Simulation summary

demicheleite-(I) (BiSI) (Pnma); an optimally tuned hybrid with spin-orbit coupling; calculated band gap: 1.93 eV [experiment: band gap = 1.59 eV]
tetragonal ErRh2Si2 (I4/mmm); GGA-PBE (remark: 4f levels left out); calculated band gap: 0.00 eV
monoclinic YPaO4 (C2/m); DD-r2SCANH with spin-orbit coupling; calculated band gap: 5.25 eV
tetragonal CsLuOF2 (P4/mmm); DD-r2SCANH with spin-orbit coupling; calculated band gap: 7.11 eV
tetragonal Cs4Pb5 (I4); r²SCAN; calculated band gap: 0.94 eV
rhombohedral Cs3Sc2Cl9 (R3m); HSE; calculated band gap: 5.25 eV
orthorhombic RbCuO (Cmcm); an optimally tuned hybrid with spin-orbit coupling; calculated band gap: 3.14 eV
tetragonal MoPO4 (P4122); r2SCAN+U; calculated band gap: 3.85 eV